First-principles data

Q: What does SevenNet-l3i5 (machine-learned potential) give for FeMg5Cd [Ama2] (remark: not the ground state)?
A: The compression modulus is 43 GPa.

Task: estimate the PBEsol result for the manganese boride MnB [Cmcm] (ε_biax = -1.6% in the (010) plane).
Answer: magnetic moment 0.78 μ_B/atom
In experiments on unstrained MnB (Cmcm), the saturation moment per atom is 0.77 μB (10 K, vibrating-sample magnetometry).

Q: What does LDA give for the Ta-Ir compound Ta₉Ir [C2/m]?
A: The calculated band gap Eg is 0.00 eV.

Q: What does r²SCAN0 give for the silver lutetium telluride AgLuTe₂ [R-3m]?
A: The calculated minimum direct energy gap is 3.524 eV.

Task: estimate the LDA result for Au4Zn4Ge [I4/mmm].
Answer: E_form -0.09 eV per atom

Q: What does r²SCAN give for ScAgSe2 [P3m1]?
A: The calculated band gap Eg is 1.44 eV.

Q: What does r²SCAN give for Cu₃AsTe₄ [I-42m]?
A: The density of states within about 0.2 eV of the Fermi energy is 0.322 states/eV per atom.

Task: estimate the LDA result for SnC2N2S2 [P-1] (remark: doubtful: it includes the strain energy of another functional's geometry).
Answer: E_form 0.11 eV per atom

Q: What does PBEsol give for the lanthanum aluminum sulfide LaAlS₃ [R-3c] (remark: doubtful: the cell is unstable against strain in DFT)?
A: The Voigt–Reuss–Hill shear modulus is 18.82 GPa, the VRH-averaged elastic modulus E is 52.71 GPa, the C11 is 137.2 GPa, the C12 is 83.96 GPa, the C13 is 57.90 GPa and the C33 is 125.0 GPa.

Q: What does BEEF-vdW give for La2Sc4Bi2S [Cm]?
A: The density of states within about 0.2 eV of the Fermi energy is 1.100 states/eV per atom.

Q: What does LDA give for the copper zinc gallium telluride Cu₂ZnGaTe₄ [Ama2] (remark: doubtful: it includes the strain energy of another functional's geometry)?
A: The E_form is -0.19 eV per atom.

Task: estimate the HSE06 result for Pt₂CoPdNi₄Si₄ [Amm2] (ε_biax = -1% in the (001) plane).
Answer: density of states within about 0.4 eV of the Fermi energy 0.186 states/eV per atom, energy relative to the unstrained structure 2.538 meV per atom and avg. in-plane stress (+ = tension) -3.481 GPa

Task: estimate the PBEsol result for the Nb-Co-Ni-Al compound Nb₂Co₈NiAl [P3m1].
Answer: density of states within about 0.4 eV of the Fermi energy 1.376 states/eV per atom, degree of spin polarisation around EF -11.20 % and maximum local spin moment 1.074 μB

Task: estimate the r²SCAN result for Ta2Cr2AlC3 [P63/mmc] (+1% biaxial strain in the (0001) plane, other dimensions held).
Answer: magnetic moment 0.38 μ_B/atom

Task: estimate the rev-vdW-DF2 result for As10Te3 [R-3m] (at 3 GPa).
Answer: density of states within about 0.4 eV of the Fermi energy 0.219 states/eV per atom

Task: estimate the r²SCAN result for the thallium titanium oxide Tl₂Ti₂O₇ [C2/m].
Answer: V/N 14.7 Å3/atom

Q: What does SOGGA give for the yttrium cobalt nickel silicide Y₂CoNi₄Si₃ [P-4m2] (+2% [100] uniaxial strain)?
A: The density of states within about 0.2 eV of the Fermi energy is 0.814 states/eV per atom, the degree of spin polarisation around EF is -20.52 %, the maximum local spin moment is 1.545 μB, the energy relative to the unstrained structure is 2.850 meV per atom and the tension-positive uniaxial stress is 3.319 GPa.

Task: estimate the PBEsol result for Sn₆GeSi₅ [P3m1] (ε_biax = +0.75% in the (11-20) plane).
Answer: energy relative to the unstrained structure 0.544 meV per atom and avg. in-plane stress (+ = tension) 0.719 GPa

Task: estimate the PBEsol result for Mo2Si [P-31m] (-0.75% biaxial strain in the (0001) plane).
Answer: V/N 17.2 Å3/atom

Q: What does HSE06 give for the Ti-Au-Al compound Ti₄AuAl₃ [P4/mmm]?
A: The calculated band gap Eg is 0.00 eV.

Task: estimate the QSGW+BSE result for CaAl2ZrO6 [R32].
Answer: binding energy of the lowest zero-momentum exciton 0.690 eV, E_opt (first bright exciton) 6.068 eV and refractive index n at 589 nm with electron-hole interaction 1.976

Task: estimate the PBEsol result for the bismuth indium oxide BiInO₃ [Pna2₁] (+1.6% [010] uniaxial strain) (remark: doubtful).
Answer: reciprocal of the direction-averaged inverse hole effective mass 2.938 mₑ

Q: What does HSE06 give for the Cu-Co-Ga compound Cu₅Co₆Ga [Cmmm] (remark: doubtful: it relaxed to a cell whose proportions differ from the given one's by over 8%)?
A: The magnetic moment is 1.01 μ_B/atom.

Q: What does revTPSS give for ScTi2FeO6 [R3]?
A: The density of states within about 0.2 eV of the Fermi energy is 0.318 states/eV per atom, the degree of spin polarisation around EF is -98.87 % and the maximum local spin moment is 3.492 μB.

Task: estimate the HSE06 result for CuScSeTe [R3m] (-1.5% [11-20] uniaxial strain).
Answer: calculated band gap Eg 0.61 eV

Q: What does PET-OMAD-S (machine-learned potential) give for the Sr-Al compound SrAl₂ [P6/mmm] (at the lattice parameters of SrGa₂)?
A: The compression modulus is 54 GPa.

Q: What does mBEEF give for LiZrCu4 [F-43m]?
A: The E_form is -0.16 eV per atom.

Q: What does PBEsol+DMFT give for the Ti-Mo compound TiMo₃ [Fm-3m]?
A: The largest persistent d-electron local moment in the paramagnet is 0.069 μB, the highest instantaneous on-site magnetic moment of the d electrons is 1.768 μB and the QP mass enhancement is 1.117.

Q: What does r²SCAN give for TaNbVWTe8 [Cm] (+1.5% biaxial strain in the (100) plane) (remark: doubtful)?
A: The magnetic moment is 0.13 μ_B/atom.

Task: estimate the HSE06 result for InGaAl₄P₂As₄ [C2/m].
Answer: calculated band gap Eg 0.00 eV

Task: estimate the mBEEF result for In₃Al₃As₄P₂ [Cm] (1.5 GPa).
Answer: calculated band gap Eg 1.53 eV

Task: estimate the LDA result for Ba2VInAl2S8 [P-42m] (remark: doubtful: it includes the strain energy of another functional's geometry).
Answer: E_form -1.34 eV per atom